DFT results

Within HSE06, Y2Mn2Ga2B (C2/m) (-0.5% biaxial strain in the (100) plane) is found to have a theoretical E<sub>g</sub> of 0.00 eV.

Within PBEsol, CaIrO3-type MgSiO<sub>3</sub> is found to have a G<sub>Hill</sub> of 122.2 GPa, a Young's modulus E in the Hill approximation of 307.9 GPa, a Poisson's ratio (Voigt–Reuss–Hill average) of 0.260, a longitudinal sound velocity v<sub>l</sub> (polycrystalline) of 9.607 km s⁻¹ and a v<sub>t</sub> (polycrystal) of 5.475 km s⁻¹. In the lab, MgSiO3 (Pbca) shows a Poisson's ratio of 0.215 (295 K, Voigt-Reuss-Hill average of measured elastic constants). In the lab, MgSiO3 (bridgmanite, Pnma) shows a longitudinal speed of sound of 10.94 km/s. In the lab, MgSiO3 (perovskite, Pnma) shows a shear modulus of 175 GPa (298 K) and a transverse speed of sound of 6.69 km/s (298 K, isotropic average). In the lab, MgSiO3 (phase not stated) shows a Young's modulus of 90 GPa (ceramic).

Within PET-OMAD-S (machine-learned potential), orthorhombic LiGaSnSe<sub>4</sub> (Aem2) is found to have a volume per atom of 25.4 A^3/atom.

Within r2SCAN, monoclinic TiNiAl<sub>6</sub> (C2) is found to have a unit cell dimension a of 8.828 Å, a b-axis length of 11.62 Å, a cell parameter along the c axis of 7.652 Å, a density of 3.777 g/cc, an average nearest-neighbor distance ⟨d<sub>NN</sub>⟩ of 2.677 Å and a ∠(a, c) of the conventional cell of 115.5 degrees.

Within PBEsol, orthorhombic MgCd<sub>2</sub>ZnTe<sub>4</sub> (Pmm2) is found to have an effective mass of electrons of 0.09 m₀.

orthorhombic CuCrO<sub>4</sub> (Cmcm) (under uniaxial strain of +0.8% in the [100] direction) was studied in PBEsol (remark: doubtful: this method may have relaxed the cell to another structure than the given one), where its DOS within ~0.4 eV of E<sub>F</sub> equals 0.426 states/eV per atom.

tetragonal Hf<sub>2</sub>RhZn<sub>3</sub> (P4mm) was studied in PET-MAD-S 1.6 (machine-learned potential), where its volume per atom equals 16.4 A^3/atom.

L12 UIr<sub>3</sub> was studied in HISS, where its DOS within ~0.2 eV of E<sub>F</sub> equals 0.674 states/eV per atom and its average Fermi velocity equals 3.739 10⁵ m/s.

tetragonal EuHCl (P4/nmm) (under uniaxial strain of +1% in the [110] direction) was studied in HSE06, where its largest local spin magnetic moment μ<sub>spin</sub> equals 6.817 Bohr magnetons.

C32H30O8S2 (P-1) was studied in PET-OMAD-S+D3(BJ) (machine-learned potential), where its volume per atom equals 9.3 A^3/atom. Experimentally, it has a volume of 9.78 Å³/atom (100 K, diffraction).

Within LDA, orthorhombic MnFe<sub>3</sub>C<sub>4</sub> (Pmm2) (using the MnFe<sub>3</sub>B<sub>4</sub> cell parameters) is found to have a theoretical E<sub>g</sub> of 0.00 eV.

Within HSE06, monoclinic TaO<sub>2</sub> (P2<sub>1</sub>/c) (remark: doubtful: it includes the strain energy of another functional's geometry) is found to have a heat of formation of -2.70 eV atom⁻¹.

Within PBEsol, cubic CsBaHgBi (F-43m) is found to have a min. optical phonon freq. at Γ (imag. as negative) of 32.64 cm^-1 and a birefringence (n<sub>e</sub> − n<sub>o</sub>) of 0.000.

Within HSE03, orthorhombic In<sub>2</sub>Al<sub>3</sub>PAs<sub>4</sub> (Imm2) is found to have a theoretical E<sub>g</sub> of 1.69 eV.

tetragonal Sn<sub>4</sub>Ta<sub>4</sub>TeSe<sub>3</sub> (I4mm) ((001) plane strained biaxially by +1%) was studied in rev-vdW-DF2, where its DOS within ~0.4 eV of E<sub>F</sub> equals 0.407 states/eV per atom.

Within HSE06, orthorhombic Zr<sub>3</sub>Se (Cmcm) (using the Ti<sub>3</sub>Se cell parameters) is found to have a DOS within ~0.2 eV of E<sub>F</sub> of 0.392 states/eV per atom.

Within HSE06, orthorhombic Zr<sub>2</sub>N<sub>2</sub>Te (Immm) ((001) plane strained biaxially by +3%) is found to have a longest Te bond length in the first coordination shell of 3.008 Å and an ε<sub>⊥</sub> (normal to the (001) plane) of -2.323 %.

hexagonal Ba<sub>2</sub>Cu<sub>2</sub>PAs (P-6m2) ((10-10) plane strained biaxially by -1.5%) was studied in PBEsol, where its volume per atom equals 22.9 A^3/atom.

trigonal In<sub>2</sub>AlP<sub>2</sub>As (P3m1) was studied in BEEF-vdW, where its theoretical direct band gap equals 0.399 eV.

Within r²SCAN+rVV10, cubic TiIrCoCu (F-43m) is found to have a DOS within ~0.2 eV of E<sub>F</sub> of 0.923 states/eV per atom, an average Fermi velocity of 2.215 10⁵ m/s, a spin polarization P close to the Fermi level of -75.98 % and a largest local spin magnetic moment μ<sub>spin</sub> of 1.452 Bohr magnetons.

Within r2SCAN, tetragonal CuTi<sub>4</sub>Al<sub>5</sub> (P4/mmm) (+2.25% [001]/[110] shear strain) is found to have a DOS within ~0.2 eV of E<sub>F</sub> of 0.654 states/eV per atom, a strain energy per atom of 3.021 meV per atom and a shearing stress of 2.787 GPa.

Within BLYP+D3, monoclinic SrBi<sub>2</sub>O<sub>4</sub> (C2/m) ((100) plane strained biaxially by -1%) is found to have an effective mass of electrons of 1.44 m₀.

HfWTi2Si4 (Pmm2) (at 12 GPa) was studied in PBEsol+SOC, where its DOS within ~0.2 eV of E<sub>F</sub> equals 0.466 states/eV per atom.

Within optB88-vdW, monoclinic Cs<sub>3</sub>RhF<sub>6</sub> (C2/m) is found to have a theoretical E<sub>g</sub> of 2.10 eV.

CsCl-type TiRu (+6.75% [110]/[001] shear strain) was studied in LDA, where its reflectivity at 589 nm equals 62.07 %, its RI at 589 nm equals 5.688, its imaginary refractive index (589 nm) equals 3.906, its RI at 193 nm equals 0.783 and its imaginary refractive index (193 nm) equals 2.799.

monoclinic W<sub>5</sub>Mo<sub>7</sub> (P2/m) was studied in EAM (force field), where its min. optical phonon freq. at Γ (imag. as negative) equals 112.7 cm^-1.

Within SevenNet-l3i5 (machine-learned potential), monoclinic Ru<sub>2</sub>CuAl<sub>6</sub> (C2/m) (under uniaxial strain of -1.2% in the [100] direction) (remark: doubtful: it relaxed to a cell whose proportions differ from the given one's by over 8%) is found to have a strain energy per atom of 0.809 meV per atom and a uniaxial stress (+ tensile, − compressive) of -1.510 GPa.

Within AM05, tetragonal Au<sub>5</sub>Cu<sub>3</sub> (I4mm) (under 2 GPa pressure) is found to have a DOS within ~0.2 eV of E<sub>F</sub> of 0.262 states/eV per atom.

tetragonal Cu<sub>3</sub>AgIn<sub>5</sub> (I-4m2) was studied in PET-OMat-S (machine-learned potential), where its B<sub>0</sub> equals 58 GPa.

Within r2SCAN, triclinic Ti<sub>4</sub>NbW<sub>3</sub>Cu<sub>4</sub> (P-1) (under 2.5 GPa pressure) is found to have a DOS within ~0.4 eV of E<sub>F</sub> of 0.628 states/eV per atom.

Within PBEsol, L21 ZrCo<sub>2</sub>Al is found to have a density of 7.276 g/cc, an average nearest-neighbor distance ⟨d<sub>NN</sub>⟩ of 2.596 Å, a unit cell dimension a of 5.995 Å and a mean bond length between the Al site and its 8 nearest neighbours of 2.596 Å. As measured, ZrCo2Al (Fm-3m) has a = 6.078 Å (Heusler).

Within PBEsol, tetragonal Mg<sub>5</sub>La (P4/mmm) is found to have a theoretical E<sub>g</sub> of 0.00 eV.